DFT results

[r2SCAN+rVV10] orthorhombic LiMnS2 (Pnnm): volume = 16.0 Å3/atom
[r2SCAN+U] Co2MnFe2TiO8 (C2/m): formation energy from the elements = -1.95 eV/atom
[DFT-HSE06] monoclinic LiAl2SbN4 (Pc): computed smallest direct gap = 3.62 eV
[r2SCAN+U] weberite-type Na2NiAlF7: computed smallest direct gap = 5.36 eV
[r2SCAN+rVV10] tetragonal ThSbTe (I4/mmm): modulus of rigidity = 39 GPa, Young's modulus (Y) = 100 GPa
[DFT-r2SCAN] rhombohedral antimony sulfoiodide (R3): volume = 39.1 Å3/atom [experiment: SbSI (Pnma): volume 29.73 Å³/atom (diffraction)]
[DFT-r2SCAN] tetragonal MnZnGe (P4/nmm): D_calc = 6.05 g/cm³, formation energy with respect to competing phases = 89 meV per atom, cohesive energy Ec = 2.88 eV/atom, Fermi-level density of states = 0.16 per eV per atom
[r2SCAN+U] hexagonal potassium vanadium trifluoride (P6_3/mmc): D_calc = 3.32 g/cm³
[r2SCAN+U] monoclinic Sr2YMoO6 (C2/m): computed smallest direct gap = 1.15 eV
[r2SCAN+rVV10] orthorhombic Na2CaS2 (Pbcn): net magnetization = 0.00 Bohr magnetons per atom
[r2SCAN+rVV10] orthorhombic Th2(CN2)N2 (Fmmm): formation energy from the elements = -1.44 eV/atom
[r2SCAN+rVV10] orthorhombic BaSiO2S (Pna2_1): net magnetization = 0.00 Bohr magnetons per atom